Computed values

## TaOs3 (Pm-3m, no. 221)
vdW-DF-cx results
density of states N(E) averaged over approximately E_F ± 0.2 eV: 1.004 states/eV per atom
average Fermi velocity: 4.913 10⁵ m/s

## SO2 (P212121, no. 19)
DFT-LDA results
average volume per atom: 15 A^3/atom
experiment: SO2 (Aea2): volume = 18.45 Å³/atom (143 K, diffraction)

## Ta2WTiC4 (Cmmm)
GGA-PBEsol results
ΔH_f: -0.6 eV/atom

## BaY2O4 (Cmcm), on the lattice of BaLa2O4
HSE results
computed minimum direct energy gap: 4.601 eV

## epsilon-InSe, applied [1-100]–[0001] shear of +3.38%
rVV10 results
ΔE vs. the undeformed cell: 1.016 meV atom⁻¹
τ_shear: 0.300 GPa

## H2Sb2ZrO6 (P-3m1, no. 164)
r2SCAN+D3(BJ) results
lowest zone-centre optic mode frequency (negative when imaginary): -97.24 cm-1

## monoclinic WP2, -1.5% biaxial strain parallel to (100)
r²SCAN results
distance from P to its farthest first-shell neighbor: 2.740 angstrom
strain along the (100) plane normal: 0.893 %

## ScSb3Se4TeS (Pm, no. 6)
HSE06+D3(BJ) results
computed electronic band gap: 0.5 eV

## ordered LaIn0.5Al0.5 (P4/mmm, no. 123)
GGA-PBEsol results
lowest zone-centre optic mode frequency (negative when imaginary): 81.14 cm-1

## Al3InNPAs2 (Amm2, no. 38)
HSE results
computed electronic band gap: 0.0 eV

## Rb4RuO4 (C2/m, no. 12)
r²SCAN results
remark: doubtful
hole effective mass (harmonic mean over directions): 5.826 m_e

## MoAg8 (I4/mmm, no. 139)
r²SCAN results
average volume per atom: 18 A^3/atom

## MgScAg2 (Fm-3m, no. 225)
DFT-LDA results
average volume per atom: 18 A^3/atom

## NaGaPH (P3m1)
PET-MAD-S 1.6 (machine-learned potential) results
remark: without LO-TO splitting
highest optical phonon frequency at Γ: 1519 cm-1

## NbVB4 (Pmma, no. 51), 2:2 superlattice
r²SCAN results
ρ: 6.048 g/cm³
mean nearest-neighbour (NN) spacing: 1.936 angstrom
lattice parameter along the a axis: 5.284 angstrom
b-axis length: 3.189 angstrom
c lattice constant: 6.096 angstrom
Nb–neighbour distance averaged over the 12 closest atoms: 2.391 angstrom

## Cs2RbRhF6 (R-3, no. 148)
HSE results
remark: doubtful: it includes the strain energy of another functional's geometry
ΔH_f: -2.6 eV/atom